PtGdGe2 [#71]; r2SCAN; average volume per atom: 20 Å³/atom
Ba2YNiO6 [Fm-3m]; r²SCAN+U; average volume per atom: 14 Å³/atom
WMnCsBr6 [#51]; r²SCAN+U+rVV10; average volume per atom: 35 Å³/atom
TlAgTe2 [I-42d], no spin; r²SCAN+rVV10; average volume per atom: 35 Å³/atom [observed: TlAgTe2 (I-4m2): volume = 29.23 Å³/atom (diffraction)]
CuMnC2O6 [#2]; r²SCAN+U; average volume per atom: 10 Å³/atom
Bi4Pm2O9 [#12]; r2SCAN; average volume per atom: 17 Å³/atom
CuMn2F6 [Pbcn]; r²SCAN+U; average volume per atom: 12 Å³/atom
CrTiO5H3 [#8]; r²SCAN+rVV10; average volume per atom: 9 Å³/atom
Co2LiP3O10 [#11]; r²SCAN+U; average volume per atom: 11 Å³/atom [observed: volume = 10.77 Å³/atom (293 K, diffraction)]
Ca5H [#166]; r²SCAN+rVV10; average volume per atom: 34 Å³/atom
As5S6Cl7 [#1]; r²SCAN+D4; average volume per atom: 28 Å³/atom
cryolite-type YK3F6 [#14]; r2SCAN; average volume per atom: 18 Å³/atom
Cu4Pt5Sb [#2]; r2SCAN; average volume per atom: 15 Å³/atom
Li5Na7O6 [#5]; r2SCAN; average volume per atom: 12 Å³/atom
NbRbO3 [#194]; r2SCAN; average volume per atom: 15 Å³/atom [observed: NbRbO3 (P-1): volume = 17.27 Å³/atom (diffraction)]
Na2Mn(SO4)F2 [C2/c]; r2SCAN; average volume per atom: 12 Å³/atom
ZrPaAs2 [#166], no spin; r2SCAN; average volume per atom: 22 Å³/atom
WCu2O4 [#42]; r2SCAN; average volume per atom: 13 Å³/atom [observed: WCu2O4 (P1): volume = 12.58 Å³/atom (diffraction)]
AlCa2Cl7 [#5]; r2SCAN; average volume per atom: 28 Å³/atom
Ir2FeMn [#139]; r2SCAN; average volume per atom: 14 Å³/atom
Cd3AsI3 [Cm]; r²SCAN+rVV10; average volume per atom: 37 Å³/atom
BiAgP2Se6 [#146]; r²SCAN+rVV10; average volume per atom: 26 Å³/atom [observed: BiAgP2Se6 (R-3): volume = 25.30 Å³/atom (293 K, diffraction)]
BeSe [#136]; HSEsol; average volume per atom: 18 Å³/atom
CsLiMg2Bi2 [P-3m1]; r2SCAN; average volume per atom: 33 Å³/atom
PbCs2F6 [#164]; r2SCAN; average volume per atom: 20 Å³/atom
PtPdNa4O4 [#47]; r2SCAN; average volume per atom: 14 Å³/atom
ScRu2Ga [Fm-3m]; PBE; average volume per atom: 15 Å³/atom
CrNaBr3 [#15]; r²SCAN+rVV10; average volume per atom: 25 Å³/atom
FeMnBiSrO6 [#146]; r²SCAN+U; average volume per atom: 12 Å³/atom
SnTiF8 [#13]; r²SCAN+rVV10; average volume per atom: 13 Å³/atom
ZnLiCsCl4 [#82]; r²SCANh; average volume per atom: 32 Å³/atom
BaLaCuMnO6 [F-43m]; r2SCAN; average volume per atom: 12 Å³/atom